Q: What does DFT-r2SCAN give for Hf3ZrSn2C2 (P3m1)?
A: The computed energy gap is 0.00 eV.

Task: estimate the DFT-r2SCAN result for Si3(BO3)N3 (P63/m).
Answer: computed energy gap 5.20 eV

Q: What does DFT-r2SCAN give for Ga<sub>2</sub>CsF<sub>7</sub> (P4/mmm, #123)?
A: The computed energy gap is 5.89 eV.

Task: estimate the r²SCANh result for CuTb3GeO7 (No. 173) (remark: 4f levels left out).
Answer: computed energy gap 3.23 eV

Task: estimate the DD-r²SCANH with spin-orbit coupling result for ArAs<sub>2</sub> (P6<sub>3</sub>/mmc, #194).
Answer: computed energy gap 2.58 eV

Q: What does DFT-r2SCAN give for RhAlO<sub>3</sub> (P6<sub>3</sub>/mmc, #194)?
A: The computed energy gap is 2.22 eV.

Task: estimate the DFT-HSE06 result for RbCdAs (P4/nmm).
Answer: computed energy gap 0.82 eV

Task: estimate the DFT-r2SCAN result for Ag<sub>3</sub>K<sub>2</sub>BH<sub>4</sub> (P3, #143).
Answer: computed energy gap 0.00 eV

Task: estimate the DFT-r2SCAN result for HgNaSb (F-43m, #216).
Answer: computed energy gap 0.00 eV

Q: What does DFT-HSE06 give for NbCo<sub>3</sub>O<sub>6</sub> (R3, #146)?
A: The computed energy gap is 2.44 eV.

Task: estimate the r²SCAN+D4 result for As8O13 (R3m).
Answer: computed energy gap 4.37 eV

Q: What does DFT-HSE06 give for Cs2GeI3Br (Cmc21)?
A: The computed energy gap is 1.83 eV.

Task: estimate the DFT-HSE06 result for Pt<sub>3</sub>ZnO<sub>6</sub> (Cmmm, #65).
Answer: computed energy gap 1.23 eV

Q: What does DFT-HSE06 give for BiK (P2<sub>1</sub>/c, #14)?
A: The computed energy gap is 0.83 eV.

Task: estimate the HSE06+D3 result for KGeF3 (P21/m).
Answer: computed energy gap 4.84 eV

Task: estimate the r²SCAN+D4 result for WNbNO<sub>7</sub> (Imm2, #44).
Answer: computed energy gap 1.71 eV

Q: What does r²SCAN+rVV10 give for Pb<sub>5</sub>Ba<sub>3</sub>S<sub>8</sub> (R-3m, #166)?
A: The computed energy gap is 1.60 eV.

Task: estimate the DFT-HSE06 result for RaPoO3 (R3c).
Answer: computed energy gap 3.03 eV

Task: estimate the r²SCAN+rVV10 result for Bi<sub>2</sub>SnAgRb<sub>4</sub> (Pma2, #28).
Answer: computed energy gap 0.00 eV

Task: estimate the DFT-r2SCAN result for zinc selenocyanate (Fdd2, #43).
Answer: computed energy gap 4.27 eV

Q: What does DFT-r2SCAN give for Rh<sub>2</sub>RaSi<sub>2</sub> (I4/mmm, #139)?
A: The computed energy gap is 0.00 eV.

Task: estimate the DFT-HSE06 result for NbCuOCl<sub>4</sub> (C2, #5).
Answer: computed energy gap 1.78 eV

Experimentally, ZrCuCsS3 (Cmcm) has a band gap of 1.42 eV (diffuse reflectance).
Task: estimate the DFT-r2SCAN result for ZrCuCsS<sub>3</sub> (Cmcm, #63).
Answer: computed energy gap 0.87 eV

Q: What does r²SCAN+D4 give for H<sub>4</sub>F<sub>5</sub>Cl (P1, #1)?
A: The computed energy gap is 2.98 eV.